Simulation summary

1. Pb4SnSe3Te2 (No. 107), biaxially strained by +2% in the (001) plane, cell otherwise fixed: sX-LDA theoretical minimum direct energy gap 0.630 eV
2. Li3TaSSe3 (No. 160): r2SCAN0 theoretical minimum direct energy gap 4.926 eV
3. C6F15P (No. 148), external pressure of 6 GPa: rVV10 theoretical minimum direct energy gap 4.487 eV
4. Na3Ba3As2Bi (No. 189), external pressure of 3 GPa: GW (G0W0 from HSE06) theoretical minimum direct energy gap 1.677 eV
5. SrTaNO2 (No. 26), uniaxial [010] strain of +2%: LC-ωPBE theoretical minimum direct energy gap 7.508 eV, median optical excitation energy 13.93 eV; vs experimental value: unstrained SrTaNO2 (alloy, I4/mcm): band gap 2.2 eV
6. Cs3RbNa2BiAs (No. 156): DFT-PBEsol theoretical minimum direct energy gap 0.163 eV
7. BaSrCa2As2O (No. 107): DFT-PBEsol theoretical minimum direct energy gap 0.644 eV
8. Cd3S2Te (No. 8): evGW@r2SCAN theoretical minimum direct energy gap 1.591 eV
9. ordered Ba0.25Sr0.5Ca0.25S (No. 65): WC theoretical minimum direct energy gap 2.146 eV
10. scheelite-type lutetium orthovanadate (No. 88): DFT-PBEsol theoretical minimum direct energy gap 2.487 eV; vs experimental value: LuVO4 (I41/amd): band gap 3.8 eV (single crystal)
11. Ca2ZnSb2 (No. 12), +1% (010) biaxial strain: DFT-HSE06 theoretical minimum direct energy gap 0.319 eV, strain energy per atom 1.515 meV atom⁻¹, ⟨σ∥⟩ (tension positive) 0.852 GPa
12. InGa5BN7 (No. 160): GW (G0W0 from HSE06) theoretical minimum direct energy gap 2.007 eV
13. In2Ga4Te5Se (Cm), -3% biaxial strain in the (010) plane: DFT (LDA) theoretical minimum direct energy gap 0.627 eV
14. C8H9NOTe (No. 2), external pressure of 1.5 GPa: GAM theoretical minimum direct energy gap 2.216 eV
15. CH4N2Se (P4/nmm), at 2 GPa: GW (G0W0 from r2SCAN) theoretical minimum direct energy gap 6.361 eV
16. InGa3S4 (R3m): HSE06+D3(BJ) theoretical minimum direct energy gap 2.195 eV, harmonic average of the effective mass of holes over crystal directions 0.458 m₀
17. Pb4GaTaO8 (No. 65), external pressure of 2 GPa: DFT-HSE06 theoretical minimum direct energy gap 2.658 eV, harmonic average of the effective mass of holes over crystal directions 0.493 m₀
18. MgZn2O3 (No. 119), -1% (110) biaxial strain: GW (G0W0 from PBEsol) theoretical minimum direct energy gap 2.985 eV; vs experimental value: MgZn2O3 (alloy, P63mc): band gap 3.99 eV (film, optical transmission)
19. wolframite-type indium vanadate: HLE17 theoretical minimum direct energy gap 1.654 eV
20. K2TeBrCl5 (I4mm), -2.4% uniaxial strain along [100]: GW (G0W0 from r2SCAN) theoretical minimum direct energy gap 4.259 eV
21. Ag3PO4 (P-43n), +2.25% biaxial strain in the (001) plane: PBE0 theoretical minimum direct energy gap 2.588 eV, median optical excitation energy 10.86 eV
22. BiSeCl (bismuth selenochloride) (No. 11): HSE06+D3(BJ) theoretical minimum direct energy gap 2.279 eV, median optical excitation energy 4.991 eV
23. NaLaZr2O6 (No. 123): DFT-HSE06 theoretical minimum direct energy gap 4.920 eV
24. KCN5O2 (No. 9), -1% (001) biaxial strain: GLLB-SC theoretical minimum direct energy gap 4.681 eV
25. ordered PbHgSe0.5Te1.5 (No. 115): HSEsol theoretical minimum direct energy gap 1.109 eV, harmonic average of the effective mass of holes over crystal directions 0.425 m₀
26. K2Cd2STeSe (No. 8), +1.5% (001) biaxial strain: vdW-DF2 theoretical minimum direct energy gap 1.254 eV
27. CsHgAlCl6 (P312): GW (G0W0 from HSE06) theoretical minimum direct energy gap 5.724 eV
28. LaI3 (lanthanum triiodide), 2D sheet: PBEsol+SOC theoretical minimum direct energy gap 1.896 eV
29. Cu4CdHgBr8 (Amm2): ωB97X theoretical minimum direct energy gap 6.499 eV
30. Si3As4 (P-43m): GW (G0W0 from PBE) theoretical minimum direct energy gap 0.891 eV
31. AgAlSe2O8 (C2/m), at 4 GPa: DFT-HSE06 theoretical minimum direct energy gap 3.929 eV
32. ordered Cs2Zn0.5Cd0.5SbH (No. 6), uniaxial [001] strain of +1%: DFT-HSE06 theoretical minimum direct energy gap 1.889 eV